Experiment gives unstrained MgTe (F-43m) a band gap of 3.67 eV (2 K). DFT-HSE06 predicts that zinc-blende MgTe (biaxial ε_∥ = -1%, (111) plane) has a computed minimum vertical band gap of 3.268 eV.

M05-2X predicts that Tl2HfBr6 (C2/m) has a computed minimum vertical band gap of 6.859 eV.

DFT-HSE06 gives Li2TlAsI6 (R-3) (+2% uniaxial strain along [0001], other dimensions held) a computed minimum vertical band gap of 2.785 eV.

HISS+SOC predicts that ordered K2Te0.5Se0.5 (P4/mmm) has a computed minimum vertical band gap of 2.912 eV, a G_H of 8.13 GPa, an E_Hill of 20.78 GPa, a C11 of 26.06 GPa, a C12 of 10.76 GPa and a C13 of 9.71 GPa.

SOGGA11-X predicts that 1T-HfS2 (P-3m1) (-1.5% [11-20] uniaxial strain) has a computed minimum vertical band gap of 4.510 eV.

r2SCAN+D4 predicts that KSbTe2 (R3m) has a computed minimum vertical band gap of 1.434 eV.

sX-LDA predicts that SnGe2SiSe8 (P-4) has a computed minimum vertical band gap of 1.990 eV.

optB86b-vdW gives In2AlAs3 (C2221) (keeping the In2AlP3 lattice) a computed minimum vertical band gap of 0.941 eV.